formula  space group  observed  theory  calculated electronic band gap [eV]
SrY2Si3O10  P-1  -  HSE06  6.86
YGa  Cmcm  -  r²SCAN  0.00
delafossite CuFeO2  R-3m  band gap 1.5 eV (delafossite)  r²SCAN+U+rVV10  1.29
double perovskite Ba₂LuSbO₆  -  -  DD-r²SCANH with spin-orbit coupling  6.65
wurtzite-derived manganese germanium nitride  -  band gap 2.5 eV (powder, diffuse reflectance)  r²SCAN  1.63
Ca₃PbSe₄  Pmmm, No. 47  -  r²SCAN+rVV10  2.17
BaLaCuSe₃  Pnma, No. 62  -  HSE06  1.98
Rb₂Sn₃O₇  Pnma, No. 62  -  HSE06  3.51